Calculated properties

DFT-PBEsol run on Al₃SbAs₂ (P-3m1), ordered, space group P3m1, 17% unlike pairs finished: density of states N(E) averaged over approximately EF ± 0.4 eV = 0.330 states/eV per atom, total energy with respect to the P-3m1 configuration with 33% unlike-atom pairs = 8.026 meV/atom
DFT-PBEsol run on GdSc₂ZnN (P4/mmm), at a pressure of 5 GPa finished: atomic volume = 17 Å³/atom
DFT-r2SCAN run on V₂PdAuS₄ (P312), +0.5% uniaxial strain parallel to [0001] finished: calculated bandgap energy = 0.0 eV
DFT-r2SCAN run on Mn₃Fe₃PdNi (Cmcm) (remark: doubtful: it includes the strain energy of another functional's geometry) finished: E_f = 0.0 eV/atom
BEEF-vdW run on C₁₆H₂₈N₂S₂Zn (C2) finished: electron band mass = 4.48 m₀
r2SCAN+SOC run on La4IrRh3Au2 (Cm) finished: density of states N(E) averaged over approximately EF ± 0.2 eV = 0.615 states/eV per atom
DFT-r2SCAN run on Cu₄Al₂InBS₈ (C2), under biaxial strain of -0.5% in the (001) plane finished: electron band mass = 0.27 m₀
MACE-MPA-0 (machine-learned potential) run on Zr₂WMo (P4mm) finished: E_f = 0.0 eV/atom
optB88-vdW run on NbHf₂Te₃SSe₂ (Cm) finished: atomic volume = 27 Å³/atom
DFT-r2SCAN run on Hf3Zr3GeSi2 (P-62m) finished: E_f = -0.7 eV/atom
DFT-PBEsol run on MgCo2O4 (Fd-3m) finished: atomic volume = 9 Å³/atom
DFT-HSE06 run on SrTa₄O₁₁ (P6₃22), at a pressure of 8 GPa finished: unit cell dimension a = 6.161 Å, unit cell dimension c = 12.22 Å, mass density = 8.163 g cm⁻³, mean nearest-neighbour distance = 1.993 Å, d_min(O–first shell) = 1.941 Å, longest O bond length in the first coordination shell = 2.026 Å; vs expt.: SrTa4O11 (P6322) at ambient pressure: a = 6.254, c = 12.332 Å (295 K, diffraction)
SevenNet-l3i5 (machine-learned potential) run on Ti₃Ag₃Pd₂ (R-3m) finished: atomic volume = 17 Å³/atom
r2SCAN0 run on Na₂SrSe₂ (P-3m1) finished: calculated bandgap energy = 4.3 eV
PBEsol+SOC run on UNiSn₅ (P4/mmm) finished: calculated bandgap energy = 0.0 eV
PET-OMAD-S (machine-learned potential) run on Y₃Rh₂PdIn₃ (P-62m) finished: E_f = -0.8 eV/atom
DFT-PBEsol run on Ru₂Ni₄CoCu (C222) finished: atomic volume = 11 Å³/atom
DFT-r2SCAN run on CsAgS₃ (C2/c), under biaxial strain of -1% in the (001) plane finished: electron band mass = 0.50 m₀
PBEsol+SOC run on FeRhPdGa (F-43m) finished: magnetic moment per atom = 0.9 Bohr magnetons per atom
OFR2 run on Heusler TaCo₂Al, under biaxial strain of -2% in the (110) plane finished: density of states N(E) averaged over approximately EF ± 0.2 eV = 0.228 states/eV per atom, ⟨vF⟩ = 4.312 10⁵ m/s, spin polarization near EF = 99.62 %, largest atomic spin magnetic moment = 1.034 μB, strain energy = 15.54 meV/atom, mean in-plane stress σ∥ (positive = tensile) = -9.566 GPa; vs expt.: unstrained TaCo2Al (Fm-3m): ordered moment = 0.75 μB (for Co)
DFT-r2SCAN run on SbAs3Te6 (P21/m), +3.6% biaxial strain in the (001) plane finished: harmonic average of the effective mass of holes over crystal directions = 0.374 m₀, strain energy = 9.603 meV/atom, mean in-plane stress σ∥ (positive = tensile) = 1.284 GPa
optPBE-vdW run on Pd₂CoSn₄ (C2/m) finished: atomic volume = 21 Å³/atom
SevenNet-0 (machine-learned potential) run on AgAlSiSe4 (I-4) (remark: without LO-TO splitting) finished: top zone-centre optical mode = 371 cm⁻¹
DFT-PBEsol run on Gd₂Li₂In (P4/mbm) finished: atomic volume = 23 Å³/atom